Computed values

Formula & Method & PBEsol volume at 300 K including vibrational effects [Å³/atom] & observed \\
\hline
rock salt tin antimonide & PBEsol, at 300 K with vibrations & 28.61 & volume = 28.79 Å³/atom (diffraction) \\